ZrSi3O8 [#10]; r²SCAN; hole mass (harmonic mean over directions) 1.722 m_e; shear modulus (Hill average) 170.0 GPa; Young's modulus (Hill average) 424.1 GPa; Poisson's ratio (Hill average) 0.248; longitudinal speed of sound in a polycrystal 10.41 km/s
yttrium tantalate [#31]; GGA-PBEsol; lowest optical phonon at the zone centre (negative if imaginary) 19.00 cm⁻¹
MnFeNi [#156], -2.25% uniaxial deformation along [0001]; GGA-PBEsol; density of states within about 0.2 eV of the Fermi level 1.245 states/eV per atom; mean Fermi velocity 2.860 10⁵ m/s; energy relative to the unstrained cell 9.005 meV/atom; uniaxial stress, positive in tension -12.31 GPa
lead zirconate [#99]; DFT-LDA; computed smallest direct gap 2.546 eV
VAsO4F [C2/c]; r²SCAN; magnetic moment 0.14 μB/atom
IrPtSi2 [Pmc21]; PET-OMat-S (machine-learned potential); formation energy -0.72 eV/atom
CaTi2O4-type magnesium aluminate; SCAN; computed smallest direct gap 6.020 eV
SnPb5Si2 [P3m1], at 6 GPa; LDA+SOC; computed band gap 0.00 eV
In2Cd3SnO8 [#8]; SevenNet-0 (machine-learned potential); lowest optical phonon at the zone centre (negative if imaginary) 47.91 cm⁻¹
CoAl3 [#166]; r²SCAN; density of states within about 0.2 eV of the Fermi level 0.360 states/eV per atom; mean Fermi velocity 6.506 10⁵ m/s; spin polarisation near the Fermi level -34.01 %; largest spin moment on one atom 0.993 μB
TaSbCl [#156]; PBE+D3(BJ); computed band gap 0.00 eV
cadmium fluoride [#136], at a pressure of 2.5 GPa; PBE+D3(BJ); computed smallest direct gap 2.846 eV [measured: CdF2 (Fm-3m) at ambient pressure: smallest direct gap 8.4 eV]
TiTaCN [#160]; MACE-MPA-0 (machine-learned potential); volume 10.4 Å³/atom
Mo3ReS8 [#187], +2.4% equibiaxial strain in (0001); optB88-vdW (remark: doubtful); density of states within about 0.4 eV of the Fermi level 0.279 states/eV per atom
YScAlN3 [#156]; GGA-PBEsol; elastic constant C33 428.9 GPa; elastic constant C44 124.9 GPa; Poisson's ratio (Hill average) 0.248; longitudinal speed of sound in a polycrystal 8.570 km/s; transverse speed of sound in a polycrystal 4.959 km/s; elastic Debye temperature 731.4 K
β-tin selenide; rev-vdW-DF2; volume 26.8 Å³/atom [measured: SnSe (Fm-3m): volume 27.27 Å³/atom (diffraction)]
Co2NiSi6 [#63]; MACE-MPA-0 (machine-learned potential); energy relative to the I4/mmm order -6.727 meV/atom
SrCa2F6 [#139], +2% equibiaxial strain in (001); r2SCAN+D3(BJ); lowest optical phonon at the zone centre (negative if imaginary) 99.28 cm⁻¹; mean electronic relative permittivity 2.172; long-wavelength refractive index (mean over directions) 1.474; birefringence (extraordinary less ordinary index) -0.009
Ba2SnTiO6 [P4/mmm], +1% uniaxial strain along [100]; GGA-PBE (remark: doubtful); hole mass (harmonic mean over directions) 1.155 m_e
Sc2Ge2Te5 [#164], +1.2% uniaxial deformation along [11-20]; rev-vdW-DF2; mean transverse strain -0.291 %
CaVAsO6 [#8], -0.5% equibiaxial strain in (001); GGA-PBEsol; computed band gap 2.26 eV
GeSi2O6 [#21], -1% equibiaxial strain in (001); PET-OMat-S (machine-learned potential); volume 14.8 Å³/atom
RbFeS2O8 [P-3m1]; PBE+U; formation energy -1.98 eV/atom
NbSiC2 [#115]; PET-OMat-S (machine-learned potential); lowest optical phonon at the zone centre (negative if imaginary) 203.0 cm⁻¹
Al4AsP3 [P-43m]; GW (G0W0 from PBE); computed band gap 1.94 eV
TaMoSe4 [#187]; PBE+D3(BJ); density 7.986 g/cm³; mean distance to the nearest neighbour 2.562 Å; lattice constant a 3.354 Å; lattice constant c 12.65 Å; mean distance from the Mo site to its 6 nearest neighbours 2.542 Å
WCrO6 [#123]; GGA-PBE; magnetic moment 0.02 μB/atom
Mg2HgSe2S [#36]; PET-OMAD-S (machine-learned potential); volume 25.7 Å³/atom
indium arsenide [#225], lattice fixed to that of InSb; GGA-PBEsol; density of states within about 0.2 eV of the Fermi level 0.746 states/eV per atom; mean Fermi velocity 7.433 10⁵ m/s
Pb4GeSn3 [P2], -1% uniaxial strain along [001]; r²SCAN; lattice constant a 6.650 Å; lattice constant b 6.680 Å; lattice constant c 6.617 Å; density 7.105 g/cm³; mean distance to the nearest neighbour 2.804 Å; shortest distance from Pb to its first shell of neighbours 2.787 Å
SrZrPt4 [#216]; PET-OMat-S (machine-learned potential); elastic constant C11 215.9 GPa; elastic constant C12 122.4 GPa; elastic constant C44 -79.02 GPa
MgZrO3 [I4/mcm]; GGA-PBE; computed band gap 2.05 eV